First-principles data

AsLuO3 (space group No. 62) by HSE06 => computed VBM–CBM gap 3.9 eV
molybdenum monocarbide (space group No. 69), no spin by r2SCAN => formation energy per atom 0.1 eV atom⁻¹; vs measured: MoC (simple hexagonal, P-6m2): formation enthalpy -8.4 kJ/mol, or -0.0435 eV/atom (298 K)
In2Si2O7 (space group Fd-3m) by HSE06 => computed smallest direct gap 4.22 eV
CrMnN2 (space group No. 123) by r2SCAN => atomic volume 9 Å^3/atom
BaBiO6SrTa (space group No. 7), substitutional nitrogen on the oxygen site (N(O)) by the study of a defect (r2SCAN, against HSE06's band edges) => E_form (mid-gap Fermi level, growth conditions favoring the defect) 2.46 eV
defect chalcopyrite cadmium thiogallate (space group No. 82) by r2SCAN => ε∞ (r2SCAN) 5.43; vs measured: electronic permittivity 6.2 (along c, 300 K)
Au3Ca8Si12 (space group No. 65), neutral vacant calcium site (Va(Ca)), Ca-rich by r2SCAN => formation energy 3.5 eV
Rh (space group P-62m) by r2SCAN => formation energy per atom 0.2 eV atom⁻¹
Co39Ga38Zr3 (space group No. 75) by r2SCAN => atomic volume 12 Å^3/atom
FO3VZn (space group No. 12) by HSE06 => computed smallest direct gap 4.12 eV
K2Zn5Te6 (space group P-4m2) by r2SCAN+rVV10, for its lowest face => γs 0.22 J m⁻², E_vac − E_VBM for this surface 2.22 eV
kyawthuite (bismuth antimonate) by r2SCAN => crystallographic density Dx 8.31 g/cm3, decomposition energy ΔEd (compound minus competing phases) -73 meV/atom, energy of cohesion 4.21 eV atom⁻¹
ramsdellite TiO2 (space group Pnma), ion: H, by: interstitial, directions: 1 by HSE06 (on a learned potential's structures, which DFT didn't relax again where its forces were small, with any size correction from that potential's own relaxations, and in HSE06's lattice) => HSE06 migration barrier of interstitial H along the lowest-energy path 0.97 eV
GeHfSe3 (space group No. 148) by r2SCAN+D4 => atomic volume 25 Å^3/atom
Mg5O4Te (space group P-421m) by r2SCAN => atomic volume 16 Å^3/atom
O10RbTaTi2Y2 (space group No. 14) by r2SCAN => crystallographic density Dx 5.23 g/cm3, decomposition energy ΔEd (compound minus competing phases) 32 meV/atom, energy of cohesion 6.80 eV atom⁻¹
AuGa16Os6Sc6 (space group No. 225) by a learned potential, on a structure that the potential relaxed and DFT didn't => V_MLIP (MLIP-relaxed geometry, not DFT-relaxed) 16.57 Å^3/atom, ΔEf with both energy and relaxation from an ML potential instead of DFT -0.477 eV atom⁻¹, MLP-predicted formation energy with respect to competing phases for a structure relaxed by the MLP only, without DFT 40 meV/atom
Bi2C6Ta7 (space group No. 164) by r2SCAN => net magnetization 0.0 μB per atom
strontium carbide (space group No. 12) by HSE06 => minimum vertical separation between the two lowest conduction bands near the CBM (HSE06, up to 5 eV) 2.36 eV
CuGa3Ge6Lu6Ni2Y6(101) surface (space group No. 6) by RPBE (remark: on the second side of (101), next to Lu and Ni) => activation barrier Ea for N2(ads) dissociation calculated with the RPBE functional 0.52 eV
Bi2GeI2 (space group No. 166) by HSE06+D3 => computed smallest direct gap 0.36 eV, computed Eg^SOC 0.00 eV, crystallographic density Dx 7.20 g/cm3, decomposition energy ΔEd (compound minus competing phases) 122 meV/atom
B7Sc2W5 (space group No. 63) by r2SCAN => formation energy per atom -0.5 eV atom⁻¹
Ir2NaPtTe6 (space group No. 162) by r2SCAN+rVV10 => shear modulus μ 23 GPa, Young's modulus of elasticity 57 GPa
La2O5Ti (space group No. 62) by r2SCAN+U => atomic volume 16 Å^3/atom; vs measured: volume 15.32 Å³/atom (diffraction)
CsO9TaY4 (space group No. 11) by r2SCAN+rVV10 => computed VBM–CBM gap 3.4 eV
Li6Zn2P (space group P-3m1), (0001) surface by r2SCAN => adsorption energy of the undissociated N2 molecule with the r²SCAN meta-GGA -0.59 eV
As26IIn27 (space group No. 216) by PBEsol => net magnetization 0.0 μB per atom
AgF8Ta (space group No. 60) by r2SCAN+rVV10 => crystallographic density Dx 5.67 g/cm3, decomposition energy ΔEd (compound minus competing phases) 28 meV/atom, energy of cohesion 4.40 eV atom⁻¹
CoFeMn (space group No. 11) by r2SCAN => crystallographic density Dx 7.67 g/cm3, decomposition energy ΔEd (compound minus competing phases) 174 meV/atom, energy of cohesion 4.23 eV atom⁻¹, total density of states (TDOS) at EF 0.46 per eV per atom
CdMg3Se4 (space group No. 215), neutral vacant magnesium site (Va(Mg)), Mg-rich by r2SCAN+rVV10 => formation energy 5.7 eV
GeNd2O4 (space group No. 12) by r2SCAN (remark: 4f moments left out) => net magnetization 0.0 μB per atom
Cd2F10O2Rb4W(12-1) surface (space group No. 6) by r2SCAN+rVV10 => surface energy per unit area 0.3 J m⁻²